Simulation summary

CsBrF₆ [R3̄m, rhombohedral] / DFT-PBEsol / enthalpy of formation: -1.6 eV/atom
(110) InNiSc₂ surface [P4/mmm, tetragonal], film thickness 6.7 Å / DFT-HSE06 (remark: doubtful) / electronic DOS in a window of about ±0.2 eV centered on the Fermi energy: 0.521 states/eV per atom
SiGe [Pmm2], neutral Si vacancy (site 1 of 5), 64-atom cell / DFT-r2SCAN / maximum displacement of a host atom from its unrelaxed position: 2.084 Å
IrNi3B2 [C2/m], (100) surface, 11.3 Å film / DFT-HSE06 (remark: doubtful: it includes the strain energy of another functional's geometry) / specific surface energy: 2.0 J m-2
YSi2 [P6/mmm], Cu substituting for Si, 1 in 16 / TM / electronic DOS in a window of about ±0.4 eV centered on the Fermi energy: 0.466 states/eV per atom
CsNiCl3-type CdCsBr₃ / DFT-r2SCAN / computed largest eigenvalue gap in the neighborhood of the Fermi level: 3.592 eV / computed highest occupied to lowest unoccupied eigenvalue gap: 3.592 eV; vs measured: optical gap = 4.1 eV (experimental value quoted from earlier work)
(101̄0) Ni₂ZrSi surface [P6₃/mmc, hexagonal], film thickness 10.2 Å / DFT-PBEsol / electronic DOS in a window of about ±0.2 eV centered on the Fermi energy: 0.782 states/eV per atom
(100) Co₂Sc₂Si surface [Immm, orthorhombic], film thickness 7.5 Å / TM / E_vac − EF: 3.8 eV